Simulation summary

Within r2SCAN meta-GGA, TiLi$_{2}$Al in Fm$\bar{3}$m, cubic is found to have an elastic tensor component C$_{44}$ of 78.81 GPa, a direction-averaged ω$_{p}$ of 3.510 eV, an orientation-averaged ρλ product of 14.91 10⁻¹⁶ Ω m², a ν (Hill average) of 0.182, a polycrystalline longitudinal elastic wave velocity v$_{l}$ of 7.165 km/s and an aggregate shear-wave velocity V$_{S}$ of 4.467 km/s. Experiment gives KI (Fm-3m) at ambient pressure a band gap of 6.3 eV (direct). rock-salt potassium iodide (P = 4 GPa) was studied in GW (G₀W₀@PBE) (remark: doubtful: the k-points may have missed a band edge, or a crossing of bands), where its calculated electronic band gap equals 6.5 eV. cubic zinc(II) sulfide (biaxially strained by +2.4% in the (001) plane) was studied in Stillinger-Weber (force field), where its E$_{strained}$ − E$_{unstrained}$ equals 5.816 meV atom⁻¹ and its mean in-plane stress σ$_{∥}$ (positive = tensile) equals 2.023 GPa. RbNa3Br4 in Pm-3m was studied in GGA-PBEsol, where its ΔE$_{f}$ equals -1.7 eV/atom. Experiment gives ScNiSb (F-43m) a = 6.07 Å (X-ray diffraction). Within GGA-PBEsol, half-Heusler ScNiSb is found to have a lattice parameter a of 6.036 Å, a calculated density of 6.809 g/cm3 and an average nearest-neighbour interatomic distance of 2.614 Å. Within revPBE, A15 V$_{3}$Co (lattice parameters set to V$_{3}$Ir values) (remark: doubtful) is found to have a density of states N(E) averaged over approximately E$_{F}$ ± 0.2 eV of 0.825 states/eV per atom. Within PET-OMAD-S (machine-learned potential), K4ZnAsP in R3m is found to have an incompressibility of 17 GPa. Within HSE06 hybrid DFT, LiH in Fm-3m (at 20 GPa) is found to have a calculated electronic band gap of 3.8 eV. Within AM05, L1₁-ordered PtCu is found to have a density of states N(E) averaged over approximately E$_{F}$ ± 0.2 eV of 0.425 states/eV per atom and a Fermi-surface average of v$_{F}$ of 7.386 10⁵ m/s. Within PET-OMAD-S (machine-learned potential), L12 LaTl3 in Pm-3m is found to have a volume of 28 Å³ per atom. Within GGA-PBE, rock-salt niobium(IV) carbide in Fm$\bar{3}$m, cubic (P = 6 GPa) is found to have a density of states N(E) averaged over approximately E$_{F}$ ± 0.2 eV of 0.354 states/eV per atom, a Fermi-surface average of v$_{F}$ of 8.302 10⁵ m/s, a direction-averaged ω$_{p}$ of 7.682 eV and an orientation-averaged ρλ product of 6.984 10⁻¹⁶ Ω m². potassium tetrabromopalladate in P4/mmm, tetragonal (uniaxial strain ε = +3% along [001]) was studied in DFT-LDA, where its conduction-band effective mass equals 0.62 m0. Within GGA-PBEsol, AgAl3 in I4/mmm is found to have a density of states N(E) averaged over approximately E$_{F}$ ± 0.2 eV of 0.329 states/eV per atom, a Fermi-surface average of v$_{F}$ of 13.30 10⁵ m/s, a direction-averaged ω$_{p}$ of 10.13 eV, an intraband plasma energy for polarisation parallel to the basal plane of 10.27 eV, a Drude plasma energy ħω_p along the c axis of 9.848 eV and an orientation-averaged ρλ product of 6.743 10⁻¹⁶ Ω m². In experiments on K4ZnP2 (R-3m), the highest zone-centre phonon is 415 cm⁻¹ (powder, far-infrared absorption). Within GGA-PBEsol, K4ZnP2 in R-3m (remark: without LO-TO splitting) is found to have a highest optical phonon frequency at Γ of 412 cm^-1. HgZnSe2 in R3m was studied in DFT-LDA, where its calculated electronic band gap equals 0.0 eV. Within PET-OMAD-S (machine-learned potential), NaCl-type sodium hydride is found to have a ν (Hill average) of 0.179, a polycrystalline longitudinal elastic wave velocity v$_{l}$ of 5.680 km/s, an aggregate shear-wave velocity V$_{S}$ of 3.551 km/s and a θ$_{D}$ from the mean sound velocity of 485.8 K.